First-principles data

* Y2OTe2 (space group P-6m2): SevenNet-0 (machine-learned potential) mean atomic volume 27.9 A^3/atom
* Ga$_3$PAs$_2$ (space group #44): DFT (PBEsol) mean atomic volume 21.7 A^3/atom
* Zr$_3$TiN$_2$ (space group #38): r2SCAN meta-GGA mean atomic volume 15.2 A^3/atom
* Ga$_3$Al$_2$As$_5$ (space group #8): GFN1-xTB (tight binding) mean atomic volume 23.1 A^3/atom
* orthorhombic Ti$_3$Sn: PET-MAD-S 1.6 (machine-learned potential) mean atomic volume 18.0 A^3/atom
* monoclinic CoSb2 (space group P21/c): DFT-LDA mean atomic volume 19.5 A^3/atom
* wurtzite InN: DFT (PBE) mean atomic volume 16.0 A^3/atom [measured: volume = 15.39 Å³/atom (diffraction)]
* TaNb$_2$AlCN$_3$ (space group #25): MACE-MPA-0 (machine-learned potential) mean atomic volume 10.7 A^3/atom
* Al (space group Fm-3m): r2SCAN meta-GGA mean atomic volume 15.9 A^3/atom [measured: volume = 16.41 Å³/atom (diffraction)]
* ZrAgGe (space group I4/mmm): DFT (PBEsol) mean atomic volume 17.9 A^3/atom
* LuScNi2Sb2 (space group R3m): SevenNet-l3i5+D3(BJ) (machine-learned potential) mean atomic volume 19.1 A^3/atom
* Lu4IrCuZn2 (space group R-3m): SevenNet-l3i5 (machine-learned potential) mean atomic volume 20.2 A^3/atom